Compound & Symmetry & System & Method & Remark & Result & experimental value \\
\hline
TaNbP2 & P-6m2 & (11-20) surface, 6.6 Å film & PBE & - & density of states within about 0.2 eV of the Fermi energy 0.571 states/eV per atom & - \\
fcc Sr (001) & - & 18.0-Å-thick slab & HSE06 & - & calculated E_gap 0.00 eV & bulk Sr (fcc, Fm-3m): band gap 0 eV (a metal, no gap) \\
MgCdTe2 & R3m & (11-20) surface, 4.6 Å film & PBEsol & - & EA 3.12 eV & - \\
Ge2Si (100) & C2/m & hydrogen-terminated film, 5.9 Å thick & PBE & - & EA 3.04 eV & - \\
MgCd2S2Se & Cm & neutral Se vacancy, under -2.4% of biaxial strain in the (11-20) plane (on the ordered crystal's own axes), 24-atom cell, from the pure elements & PBE+D3 & doubtful: it includes the strain energy of another functional's geometry & formation enthalpy 2.41 eV & - \\
Al2BN3 (100) & Cmc21 & 8.9-Å-thick slab & PBE & - & calculated min. direct gap 2.730 eV & - \\
CoCu (11-20) & P-6m2 & 7.4-Å-thick slab & RPBE & - & density of states within about 0.2 eV of the Fermi energy 0.995 states/eV per atom; spin polarization near EF -72.25 %; maximum spin magnetic moment on a single atom 1.801 Bohr magnetons & - \\
hcp Pb & P63/mmc & (0001) surface, 11.7 Å film & r2SCAN & - & calculated E_gap 0.00 eV & bulk Pb (phase not stated): band gap 0 eV (a metal, no gap) \\
α-NaFeO2-type KBiS2 (11-20) & - & 6.2-Å-thick slab & HSE06@PBE & - & EA 3.26 eV & - \\
orthorhombic OsB2 & Pmmn & (100) surface, 4.3 Å film & PBEsol & - & density of states within about 0.2 eV of the Fermi energy 0.357 states/eV per atom & - \\
ordered In0.5Ga0.5S0.5Se0.5 & R3m & - & PET-OMAD-S+D3(BJ) (machine-learned potential) & - & bulk modulus 34 GPa & - \\
Na2Zn2S3 (010) & P21/c & 3.5-Å-thick slab & HSE06@PBE & - & valence band maximum below the vacuum level 5.57 eV & - \\
YSc2In2N5 & Imm2 & point defect O_N (site 1 of 5), substituted fraction x = 1/15 & MACE-MPA-0 (machine-learned potential) & - & substitutional energy -3.32 eV & - \\
NbMo2 & P-3m1 & - & AM05 & - & formation energy 0.32 eV atom⁻¹ & - \\
FeSb2 & Pnnm & (010) surface, 9.6 Å film & PBEsol & doubtful & surface energy σ 1.28 J m⁻² & - \\
TiCl4 & P2/c & - & PET-OMat-S+D3(BJ) (machine-learned potential) & - & mean atomic volume 24.9 Å³ per atom & TiCl4 (P21/c): volume 29.62 Å³/atom (150 K, diffraction) \\
tetradymite-type Sb2SeTe2 & - & two-dimensional crystal, 1L & rSCAN & - & EA 4.19 eV & - \\
Al2S3 & Cc & neutral Al vacancy (site 2 of 2), 30-atom cell, S-rich & PBE & - & formation enthalpy 2.26 eV & - \\
ordered Cd0.5Zn0.5S & P3m1 & neutral point defect V_S (next to 3 Cd and 1 Zn), 36-site supercell, all Δμ = 0 relative to the elemental phases & optB88-vdW & doubtful: it includes the strain energy of another functional's geometry & formation enthalpy 1.66 eV & - \\
GdYN2 & P4/mmm & - & PBEsol & - & total magnetic moment per atom 1.75 μB per atom & - \\
MgAlB4 (100) & Immm & 6.1-Å-thick slab & LDA & - & density of states within about 0.2 eV of the Fermi energy 0.282 states/eV per atom & - \\
rock-salt InSe & Fm-3m & - & r2SCAN & - & mean atomic volume 25.1 Å³ per atom & - \\
Mg2PtAg & P4/mmm & - & PBEsol & without LO-TO splitting & maximum zone-center phonon frequency (no LO-TO splitting) 293 cm⁻¹ & - \\
TlBiSeTe (11-20) & R3m & 4.3-Å-thick slab & LDA & - & surface energy σ 0.36 J m⁻² & - \\